DFT results

ordered Zr0.5Ti1.5ZnN [Pm] by GGA-PBEsol -> formation energy from the elements -1.1 eV per atom
ScCdNi4 [F-43m], under uniaxial strain of +2% in the [001] direction by MS-B86bl -> computed band gap 0.0 eV
2H-WSe2 [P63/mmc] by PET-OMat-S+D3(BJ) (machine-learned potential) -> volume 20 Å^3/atom [measured: volume 20.15 Å³/atom (diffraction)]
InTlS2 [I4/mcm] by GGA-PBEsol -> calculated density 6.317 g/cm3, average nearest-neighbor distance 2.641 Å, lattice parameter a 7.859 Å, c lattice constant 6.526 Å, average Tl-site bond length (4 nearest neighbors) 2.556 Å
Zr3CuGa5 [P-62m] by vdW-DF-cx -> DOS within ~0.2 eV of E_F 0.684 states/eV per atom
NiSiP [F-43m], lattice fixed to that of NiAlP by GGA-PBEsol -> net magnetization 0.0 Bohr magnetons per atom
TaMo2CrO6 [R3] by r²SCAN (remark: doubtful) -> computed band gap 0.0 eV
Fe2Ni3 [I4/mmm] by AM05 (remark: doubtful: it includes the strain energy of another functional's geometry) -> formation energy from the elements 0.0 eV per atom
LiSr2AgO4 [P4/mmm], +3% uniaxial strain along [001] by AM05 (remark: without LO-TO splitting) -> highest optical phonon frequency at Γ 575 cm^-1
HfRu2In [P4/mmm] by GGA-PBEsol -> resistivity ρ at 300 K 11 uOhm cm
CsGaAsH [P3m1], lattice fixed to that of CsGaPH by TASK -> computed smallest valence-to-conduction band gap at the same k-point 2.473 eV
ordered Al0.5Ga0.5Se0.5S0.5 [Pm] by LDA -> harmonic mean of the directional hole effective masses 0.362 m_0, highest zone-center phonon frequency of the computed cell 431.9 cm^-1, ΔE_mix vs. P2/m Ga2SeS and P2/m Al2SeS -21.41 meV per atom
ordered Lu2TiMg0.5Zn0.5N [I4/mmm], lattice fixed to that of Sc4Ti2MgZnN2 by r²SCAN -> lowest ω_opt(Γ) (< 0 if imaginary) -36.69 cm^-1
La3Y3Zn3AlGa2 [Imm2] by HSE -> volume 25 Å^3/atom
ordered NaAl0.5In0.5H4 [Amm2] by r2SCAN+D3(BJ)-ATM -> formation energy from the elements -0.1 eV per atom
zinc-blende ZnO, under uniaxial strain of +1.2% in the [001] direction by PBEsol0 -> volume 12 Å^3/atom [measured: unstrained ZnO (P63mc): volume 11.90 Å³/atom (293 K, diffraction)]
AtCl3 [Cmc2_1], +3.6% [100]/[001] shear strain by r2SCAN+D3(BJ) -> strain energy 0.535 meV per atom, shear stress τ 0.152 GPa
delafossite PdCoO2 [R-3m] by HSE -> DOS within ~0.2 eV of E_F 0.078 states/eV per atom
LiScNiPb [F-43m] by GGA-PBEsol -> K_0 90 GPa
InGa2B2As5 [Imm2] by LDA -> harmonic mean of the directional hole effective masses 0.110 m_0
ordered Mg0.25Zn0.75Se0.5Te0.5 [P3m1], pressure: 4 GPa by HSE -> ΔV/V_0 -6.772 %
LaBiO2I2 [P4mm] by r2SCAN-L -> volume 26 Å^3/atom
ZrAu5Sb [P4/mmm] by mBEEF -> formation energy from the elements -0.3 eV per atom
ScRhNiCu [F-43m] by HSE -> second-order elastic constant C44 77.38 GPa, Hill-averaged Poisson ratio 0.356